Computed values

With r²SCAN+rVV10, we obtain for Cs2GeTe2S (C2/m) a magnetic moment of 0.00 μB per atom. Calculations on Li2AgIn (F-43m) with r²SCAN yield a volume of 17.5 Å³ per atom. Experiment gives Li2AgIn (F-43m) a volume of 17.74 Å³/atom (diffraction). With r²SCAN+rVV10, we obtain for InMoO4 (C2/m) a density of 6.44 g/cm³, an energy above competing phases of 28 meV/atom and a cohesive energy of 5.35 eV/atom. With r²SCAN+rVV10, we obtain for KMn<sub>2</sub>SbSe (Cmcm, No. 63) a magnetic moment of 0.00 μB per atom.